Simulation summary

In$_4$AlP$_3$As$_2$ (space group R3m), (11-20) face, 6.2 Å film
functional: GGA-PBE
remark: doubtful: it includes the strain energy of another functional's geometry
surface energy: 0.6 J/m2

Ta$_2$O$_5$ (space group Cmmm), (010) face, 12.9 Å film
functional: GGA-PBE
remark: doubtful: it includes the strain energy of another functional's geometry
surface energy: 0.5 J/m2

ordered AlAs$_{0.25}$Sb$_{0.75}$ (space group R3m), (11-20) face, 10.7 Å film
functional: PBE+D3(BJ)
remark: doubtful: it includes the strain energy of another functional's geometry
surface energy: 0.7 J/m2

TaAl (space group Cmmm), (010) face, 19.0 Å film
functional: GGA-PBE
surface energy: 2.0 J/m2

Bi$_2$O$_2$Te (space group I4/mmm), (100) face, 5.9 Å film
functional: PET-MAD-S 1.6 (machine-learned potential)
surface energy: 0.7 J/m2

In2NP (space group R3m), (11-20) surface, 7.6 Å film
functional: SevenNet-l3i5 (machine-learned potential)
surface energy: 0.5 J/m2

orthorhombic Ni$_3$Sn$_2$, (100) face, 10.6 Å film
functional: MACE-MPA-0 (machine-learned potential)
surface energy: 1.3 J/m2

CuPt-ordered In2AsSb (space group R3m), (11-20) surface, 8.9 Å film
functional: MACE-MPA-0 (machine-learned potential)
surface energy: 0.4 J/m2

InGa$_2$N$_3$ (space group Cmc2$_1$), (100) face, 5.0 Å film
functional: PW91
remark: doubtful: it includes the strain energy of another functional's geometry
surface energy: 1.6 J/m2

Ti$_5$VC$_6$ (space group C2/m), (010) face, 9.0 Å film
functional: r2SCAN meta-GGA
remark: doubtful: it includes the strain energy of another functional's geometry
surface energy: 3.8 J/m2

ordered PbTe$_{0.5}$S$_{0.5}$ (space group R-3m), (11-20) face, 4.4 Å film
functional: DFT-LDA
remark: doubtful: it includes the strain energy of another functional's geometry
surface energy: 0.3 J/m2

TlYS$_2$ (space group R-3m), (11-20) face, 7.9 Å film
functional: SevenNet-0 (machine-learned potential)
surface energy: 0.6 J/m2

Heusler LiPd$_2$Ga, (110) face, 6.3 Å film
functional: PET-MAD-S 1.6 (machine-learned potential)
surface energy: 1.1 J/m2

α-Al$_2$O$_3$ (space group R-3c), (0001) face, 4.3 Å film
functional: rigid-ion Morse (force field)
surface energy: 2.8 J/m2
experiment: Al2O3 (R-3c): mean surface energy 1 J/m² (from equilibrium with liquid nickel, sessile drop)

δ-WN (space group P-6m2), (11-20) surface, 14.4 Å film
functional: MACE-MPA-0 (machine-learned potential)
surface energy: 2.2 J/m2

FeAsS (space group P21/c), (001) surface, 5.3 Å film
functional: PBE+U
remark: doubtful: it includes the strain energy of another functional's geometry
surface energy: 0.9 J/m2

KAgBr$_2$ (space group P-3m1), (10-10) face, 14.7 Å film
functional: r2SCAN meta-GGA
surface energy: 0.2 J/m2

AgCd (space group P-6m2), (11-20) face, 10.5 Å film
functional: GGA-PBEsol
surface energy: 0.9 J/m2

K$_3$BrI$_2$ (space group P-3m1), (10-10) face, 8.6 Å film
functional: GGA-PBE
surface energy: 0.2 J/m2

rock-salt BaS (space group Fm-3m), (001) surface, 12.9 Å film
functional: GGA-PBE
surface energy: 0.3 J/m2

InScAl2O6 (space group P21/c), (001) surface, 10.3 Å film
functional: r2SCAN meta-GGA
surface energy: 1.2 J/m2

CoAl2 (space group I4/mmm), (001) surface, 8.3 Å film
functional: r2SCAN meta-GGA
surface energy: 1.8 J/m2

Mo, (001) face, 9.4 Å film
functional: PET-MAD-S 1.6 (machine-learned potential)
surface energy: 3.4 J/m2
experiment: Mo (Im-3m): mean surface energy 3 J/m²

TiPtSi2 (space group Pmn21), (100) surface, 8.1 Å film
functional: WC
remark: doubtful: it includes the strain energy of another functional's geometry
surface energy: 1.3 J/m2

Ta$_6$Mo (space group C2/m), (001) face, 7.2 Å film
functional: GGA-PBEsol
surface energy: 3.1 J/m2

ordered Ga$_{0.5}$Al$_{0.5}$N (space group P3m1), (11-20) face, 4.7 Å film
functional: PET-MAD-S 1.6 (machine-learned potential)
surface energy: 2.3 J/m2

half-Heusler MgNiBi, (110) face, 8.9 Å film
functional: PET-OMat-S (machine-learned potential)
surface energy: 0.8 J/m2

ordered GeS$_{0.5}$Te$_{0.5}$ (space group Cm), (010) face, 11.9 Å film
functional: PET-OMat-S (machine-learned potential)
surface energy: 0.2 J/m2

Rb$_2$LiRhCl$_6$ (space group P-3m1), (10-10) face, 6.0 Å film
functional: PET-MAD-S 1.6 (machine-learned potential)
surface energy: 0.2 J/m2

wolframite-type ScTaO4 (space group P2/c), (010) surface, 11.3 Å film
functional: MACE-MPA-0 (machine-learned potential)
surface energy: 0.8 J/m2

TiMoC (space group P3m1), (11-20) surface, 6.0 Å film
functional: GGA-PBE
surface energy: 3.0 J/m2

SrCO$_3$ (space group Pnma), (110) face, 8.4 Å film
functional: GGA-PBE
surface energy: 0.6 J/m2